Calculated properties

LaScO2S [P4mm] / DFT-PBEsol / lowest optical phonon at the zone centre (negative if imaginary): 176.0 cm⁻¹ / mean electronic relative permittivity: 5.159 / mean lattice thermal conductivity at 300 K: 16.26 W/(m K) / lattice thermal conductivity across the c axis at 300 K: 18.82 W/(m K) / mean lattice thermal conductivity at 300 K with a single isotope of each element: 16.30 W/(m K) / long-wavelength refractive index (mean over directions): 2.271
Ca2Sb [P4/nmm, #129] / optB88-vdW / formation energy: -0.87 eV per atom
Ba2WO4 [I4/mmm] / SevenNet-l3i5 (machine-learned potential) (remark: doubtful: it relaxed to a cell whose proportions differ from the given one's by over 8%) / lowest optical phonon at the zone centre (negative if imaginary): 73.13 cm⁻¹
Ta5NbN6 [Imm2, #44] / DFT-r2SCAN / calculated band gap: 0.00 eV
SnGeSi4 [I-4m2, #119], -1.5% (001) biaxial strain / DFT-r2SCAN / energy relative to the unstrained cell: 5.009 meV/atom / mean in-plane stress, positive in tension: -2.356 GPa
BaSrBi2S5 [Cm], +1.2% shear strain between [100] and [010] / DFT-r2SCAN / lowest optical phonon at the zone centre (negative if imaginary): 50.27 cm⁻¹ / mean electronic relative permittivity: 8.318 / long-wavelength refractive index (mean over directions): 2.884
HfTaInAl [P4mm, #99] / HSEsol (remark: doubtful) / mean Fermi velocity: 5.274 10⁵ m/s
AlB2N3 [Imm2, #44] / DFT-HSE06 / calculated smallest direct gap: 4.820 eV
Zn2AlPN4 [I-4] / DFT-r2SCAN / density: 4.905 g/cm³ / mean distance to the nearest neighbour: 1.777 Å / lattice constant a: 4.441 Å / lattice constant c: 8.402 Å / mean distance from the Al site to its 4 nearest neighbours: 1.870 Å
C54 TiGe2, uniaxial strain ε = -1.5% along [001] / SCAN / density of states within about 0.2 eV of the Fermi level: 0.323 states/eV per atom / energy relative to the unstrained cell: 3.381 meV/atom / uniaxial stress, positive in tension: -4.378 GPa
ZnAs [Pbca, #61], at a pressure of 16 GPa / DFT-PBEsol / lowest optical phonon at the zone centre (negative if imaginary): 35.69 cm⁻¹
FeN2 [Pnnm, #58] / DFT (LDA) / density of states within about 0.2 eV of the Fermi level: 0.848 states/eV per atom / largest spin moment on one atom: 0.000 μB
MgSnO3 [P21/m], +3% biaxial strain in the (001) plane / optB88-vdW / volume: 14.4 Å³ per atom
NiLi [Pm-3m, #221] / SevenNet-0 (machine-learned potential) (remark: without LO-TO splitting) / highest zone-center phonon: 450 cm⁻¹
anatase HfO2 [I4_1/amd, #141], uniaxial strain ε = -1% along [001] / DFT-r2SCAN / volume: 13.8 Å³ per atom; vs observed: unstrained HfO2 (P21/c): volume = 11.53 Å³/atom (diffraction)
stannite Cu2ZnSiS4 / DFT-PBEsol / bulk modulus: 92 GPa